Experimentally, Bi1 F5 (I4/m) has a volume of 15.26 Å³/atom (diffraction). Calculations on Bi1 F5 (I4/m, tetragonal) with PBE+D3(BJ) (remark: doubtful) yield a mean atomic volume of 16.1 Å³ per atom.
As measured, ZnTe (P63mc) has a volume of 27.59 Å³/atom (diffraction). With SevenNet-l3i5 (machine-learned potential), we obtain for wurtzite ZnTe (P6_3mc, hexagonal) a mean atomic volume of 29.7 Å³ per atom.
When Fe3Ge (P63/mmc) is measured, the volume is 12.21 Å³/atom (diffraction). With DFT-PBEsol, we obtain for Fe3Ge (Pm-3m) a mean atomic volume of 11.6 Å³ per atom.
With PBE+D3(BJ), we obtain for Pt1 S3 Se1 Ta1 (Pm, monoclinic) a mean atomic volume of 19.4 Å³ per atom.
When ScAg (Pm-3m) is measured, the volume is 19.86 Å³/atom (diffraction). With DFT-PBE, we obtain for B2 ScAg (Pm-3m, cubic) a mean atomic volume of 20.3 Å³ per atom.
Calculations on Nb1 Si4 Ti1 (F222, orthorhombic) with PET-MAD-S 1.6 (machine-learned potential) yield a mean atomic volume of 14.2 Å³ per atom.
Measurements on Pt3Mn (Pm-3m) find a volume of 14.83 Å³/atom (diffraction). Calculations on L12 Pt3Mn with PET-OMat-S (machine-learned potential) yield a mean atomic volume of 15.1 Å³ per atom.
When HfO2 (P21/c) is measured, the volume is 11.53 Å³/atom (diffraction). Calculations on HfO2 (P-3m1) with PBE+D3(BJ) yield a mean atomic volume of 13.9 Å³ per atom.
With DFT (LDA), we obtain for ordered Sn0.25Si0.25Ge0.5 (Cm, monoclinic) a mean atomic volume of 23.7 Å³ per atom.
Calculations on ordered W0.5Mo0.5Te0.5S0.5Se (Pm, monoclinic) with PBE+D3(BJ) yield a mean atomic volume of 20.2 Å³ per atom.
Experimentally, TaN (P-6m2) has a volume of 10.78 Å³/atom (diffraction). With DFT-PBE, we obtain for theta-TaN (P-6m2) a mean atomic volume of 10.9 Å³ per atom.
In experiments on Ag1 P2 (P21/c), the volume is 18.76 Å³/atom (diffraction). Calculations on Ag1 P2 (P2_1/c, monoclinic) with PET-OMat-S (machine-learned potential) yield a mean atomic volume of 19.2 Å³ per atom.
With rVV10, we obtain for O6 Pb5 Sn1 (Pm, monoclinic) a mean atomic volume of 20.4 Å³ per atom.
With DFT-r2SCAN, we obtain for Ag2 Ni1 Sn1 (P4/nmm, tetragonal) a mean atomic volume of 16.6 Å³ per atom.
In the lab, Mo (Im-3m) shows a volume of 15.59 Å³/atom (diffraction). With BLYP, we obtain for Mo a mean atomic volume of 16.5 Å³ per atom.
Calculations on ordered MgSe0.5S0.5 (P4/mmm, tetragonal) with rSCAN yield a mean atomic volume of 19.0 Å³ per atom.
Calculations on ordered Hf0.5Zr0.5N (C2/m, monoclinic) with DFT-r2SCAN yield a mean atomic volume of 11.8 Å³ per atom.
Calculations on Fe1 Ni1 Pt1 (P1, triclinic) with DFT-PBE yield a mean atomic volume of 13.0 Å³ per atom.
In experiments on O2 Sn1 (P42/mnm), the volume is 11.91 Å³/atom (diffraction). Calculations on O2 Sn1 (P3_121, trigonal) with PBE+D3(BJ) yield a mean atomic volume of 16.4 Å³ per atom.
With DFT-PBEsol, we obtain for K1 Na1 O3 Ti1 (C2/c, monoclinic) a mean atomic volume of 14.2 Å³ per atom.
With MACE-MPA-0 (machine-learned potential), we obtain for Nb1 O8 V1 Zr2 (I-4, tetragonal) a mean atomic volume of 11.4 Å³ per atom.
With BLYP, we obtain for ordered Hf0.5Zr0.5O2 (I4_1/a, tetragonal) a mean atomic volume of 11.8 Å³ per atom.
With DFT-PBEsol, we obtain for Co2 Ge3 Hf3 (Cmcm, orthorhombic) a mean atomic volume of 15.6 Å³ per atom.
With EAM (force field), we obtain for Al4 Ni3 (C2/m, monoclinic) a mean atomic volume of 13.9 Å³ per atom.
Experimentally, Ge1 P1 (C2/m) has a volume of 20.75 Å³/atom (90 K, diffraction). Calculations on Ge1 P1 (C2/m, monoclinic) with SevenNet-l3i5+D3(BJ) (machine-learned potential) yield a mean atomic volume of 18.9 Å³ per atom.
Calculations on ordered SrCaSn0.25Ge0.75 (Pm, monoclinic) with PET-OMat-S (machine-learned potential) yield a mean atomic volume of 32.1 Å³ per atom.
When SrSnO3 (Pnma) is measured, the volume is 13.07 Å³/atom (diffraction). With SevenNet-l3i5 (machine-learned potential), we obtain for cubic SrSnO3 a mean atomic volume of 13.9 Å³ per atom.
Calculations on Fe7 Nb5 Ta1 (R3m, rhombohedral) with SevenNet-l3i5 (machine-learned potential) yield a mean atomic volume of 14.2 Å³ per atom.
With DFT-r2SCAN, we obtain for Pt5NiGe3Si (Amm2) a mean atomic volume of 15.4 Å³ per atom.
Calculations on Ba1 O6 Sn1 Zr2 (Pmm2, orthorhombic) with DFT-PBE yield a mean atomic volume of 15.1 Å³ per atom.
With PET-MAD-S 1.6 (machine-learned potential), we obtain for TaVRu2 (P4/mmm) a mean atomic volume of 14.6 Å³ per atom.
When As1 Nb3 (P42/n) is measured, the volume is 17.22 Å³/atom (diffraction). With DFT-PBEsol, we obtain for As1 Nb3 (Pm-3n, cubic) a mean atomic volume of 16.4 Å³ per atom.